Computed values

Ga5N2P3 (space group R3m); HSE06; volume: 16.6 Å3/atom
Ga$_3$B$_4$P$_7$ (space group I-4m2); HLE16; average electron effective mass: 0.41 m_e
CuAu-ordered copper aluminium diselenide, uniaxial strain ε = +1.6% along [110]; vdW-DF-cx; calculated VBM–CBM gap: 1.04 eV [experiment: unstrained CuAlSe2 (I-42d): band gap = 2.67 eV (295 K)]
AgCuTi$_4$ (space group P4/mmm), same cell size and shape as Ti$_4$AuAg; PBEsol; density of states N(E) averaged over approximately E$_F$ ± 0.2 eV: 0.670 states/eV per atom
GaAl2P3 (space group P3m1), at 2 GPa; DD-PBE0; calculated VBM–CBM gap: 2.13 eV
D019 Co$_3$W (space group P6$_3$/mmc), uniaxial [0001] strain of -3%, laterally clamped; HSE06; magnetization M: 0.61 μB per atom
NaCl-type gallium(II) telluride; PET-OMAD-S (machine-learned potential); volume: 24.3 Å3/atom [experiment: GaTe (C2/m): volume = 29.94 Å³/atom (diffraction)]
ordered Hf$_{0.5}$Zr$_{0.5}$WSi$_2$ (space group Pm); MACE-MPA-0 (machine-learned potential); formation energy per atom: -0.40 eV/atom
ZrRh2Cu (space group P4/mmm); PBEsol; density of states N(E) averaged over approximately E$_F$ ± 0.2 eV: 0.854 states/eV per atom; average band velocity magnitude at E$_F$: 3.015 10⁵ m/s; G$_H$: 91.28 GPa; VRH Young's modulus: 238.8 GPa; elastic stiffness constant C$_{11}$: 296.5 GPa; elastic stiffness constant C$_{12}$: 145.6 GPa
ordered Sn$_{0.5}$Ge$_{0.25}$Si$_{0.25}$ (space group P-4m2), external pressure of 4 GPa; r²SCAN0; calculated smallest valence-to-conduction band gap at the same k-point: 1.630 eV
ordered In$_{0.5}$Ga$_{0.5}$S$_{0.5}$Se$_{0.5}$ (space group Pm); PET-MAD-S 1.6+D3(BJ) (machine-learned potential); G$_H$: 18.13 GPa; VRH Young's modulus: 46.22 GPa; Hill-averaged Poisson ratio: 0.275
Pd$_2$CoCr (space group P4/mmm); MACE-MPA-0 (machine-learned potential); G$_H$: 89.47 GPa; VRH Young's modulus: 227.0 GPa; elastic stiffness constant C$_{11}$: 225.7 GPa; elastic stiffness constant C$_{12}$: 104.1 GPa; elastic stiffness constant C$_{13}$: 133.5 GPa; elastic stiffness constant C$_{33}$: 310.5 GPa
ordered CdSe$_{0.5}$Te$_{0.5}$ (space group P3m1); HISS+SOC; volume: 31.5 Å3/atom
TiTa$_2$N$_3$ (space group P6$_3$/mmc); PET-MAD-S 1.6 (machine-learned potential); lowest zone-center optical phonon frequency (negative if imaginary): 70.74 1/cm
SnLiRbCl$_6$ (space group P312), ε$_{biax}$ = +0.8% in the (0001) plane; PET-OMat-S+D3(BJ) (machine-learned potential) (remark: without LO-TO splitting); highest Γ-point phonon frequency: 310 1/cm
Y$_2$LuLaO$_6$ (space group Pm), uniaxial strain ε = -0.5% along [100]; r2SCAN; lattice parameter along the a axis: 5.839 angstrom; unit-cell parameter b: 3.673 angstrom; lattice parameter c: 6.536 angstrom; mass per unit volume: 6.963 g/cm^3; mean NN distance: 2.259 angstrom; shortest Y–neighbor distance in the first coordination shell: 2.174 angstrom
ordered Cs$_{0.5}$Rb$_{0.5}$HS (space group Pm); PET-OMat-S (machine-learned potential); volume: 30.3 Å3/atom
SnSi$_4$C (space group Imm2); HSE06; volume: 18.4 Å3/atom
As$_2$SSe$_2$ (space group C2/m); SCAN0; calculated VBM–CBM gap: 1.52 eV [experiment: As2SSe2 (amorphous): optical gap = 1.94 eV]
Mo$_4$NbZr (space group P-3m1); HSEsol (remark: without LO-TO splitting); highest Γ-point phonon frequency: 277 1/cm
cobalt digermanide (CoGe$_2$) (space group Cmce), ε$_{biax}$ = +0.75% in the (001) plane; r2SCAN (remark: without LO-TO splitting); highest Γ-point phonon frequency: 287 1/cm
ordered In$_{0.8}$Al$_{0.2}$P$_{0.8}$As$_{0.2}$ (space group Imm2); PBEsol; average electron effective mass: 0.07 m_e
příbramite (CuSbSe2) (space group Pnma); PBEsol; formation energy per atom: -0.20 eV/atom [experiment: formation enthalpy = -98.4 kJ/mol (at 298 K, by electromotive force measurements)]
Ba$_2$TeCl$_2$ (space group P-3m1); WC; lowest zone-center optical phonon frequency (negative if imaginary): 62.77 1/cm